When unstrained MgSiO3 (R-3) is measured, the highest zone-centre phonon is 802 cm⁻¹ (powder, 293 K, Raman spectroscopy).
Task: estimate the r²SCAN+D3(BJ)-ATM result for MgSiO3 (space group C2/m) (+2.25% uniaxial strain along [010]) (remark: without LO-TO splitting).
Answer: top zone-centre optical mode 1049 cm-1

Q: What does LDA give for a 2D sheet of WS2 (remark: without LO-TO splitting)?
A: The top zone-centre optical mode is 443 cm-1.

Task: estimate the PET-OMat-S (machine-learned potential) result for Hg2TeS (space group P-4m2, no. 115) (using the Cd2TeS cell parameters) (remark: without LO-TO splitting).
Answer: top zone-centre optical mode 202 cm-1

Experimentally, AgAlO2 (R-3m) has a highest zone-centre phonon of 711 cm⁻¹ (3-layer polytype, powder, Raman).
Task: estimate the PBE result for delafossite AgAlO2 (space group R-3m) (remark: without LO-TO splitting).
Answer: top zone-centre optical mode 670 cm-1

Task: estimate the LDA result for a 2D sheet of VS2 (remark: without LO-TO splitting).
Answer: top zone-centre optical mode 461 cm-1

Q: What does SevenNet-0 (machine-learned potential) give for Pb2SrF6 (space group I4/mmm) (remark: without LO-TO splitting)?
A: The top zone-centre optical mode is 388 cm-1.

Q: What does MACE-MPA-0 (machine-learned potential) give for BaSc2ZrS4 (space group C2/m, no. 12) (remark: without LO-TO splitting)?
A: The top zone-centre optical mode is 312 cm-1.

Task: estimate the SevenNet-l3i5 (machine-learned potential) result for Ti3Ni2Al4 (space group C222) (remark: without LO-TO splitting).
Answer: top zone-centre optical mode 344 cm-1